Zr₃W₃Zn₄ in Amm2, orthorhombic by PBE → atomic volume 17.2 Å^3/atom
loellingite iron diarsenide by PBEsol → atomic volume 14.7 Å^3/atom; vs observed: volume 15.23 Å³/atom (diffraction)
YGaAl4N6 in Cm, +1% biaxial strain in the (001) plane by PET-OMat-S (machine-learned potential) → atomic volume 12.1 Å^3/atom
TlBiS₂ (thallium bismuth sulfide) in R3̄m, rhombohedral by SevenNet-l3i5 (machine-learned potential) → atomic volume 27.8 Å^3/atom; vs observed: volume 26.59 Å³/atom (295 K, diffraction)